DFT results

PBEsol gives cubic PZO (space group Pm-3m, #221) a mean atomic volume of 14.2 Å³/atom. In the lab, PbZrO3 (Pbam) shows a volume of 14.25 Å³/atom (300 K, diffraction). PBEsol predicts that iron germanium sulfide (space group Fd-3m, #227) (+1.6% biaxial strain in the (001) plane) has a mean atomic volume of 16.2 Å³/atom. PBE predicts that ordered Sc$_{0.6}$Ga$_{0.4}$N (space group I4/mmm, #139) has a theoretical E$_{g}$ of 0.28 eV. PBE gives AlGa5P6 (space group Cm) an orientationally averaged effective hole mass (harmonic average) of 0.232 mₑ.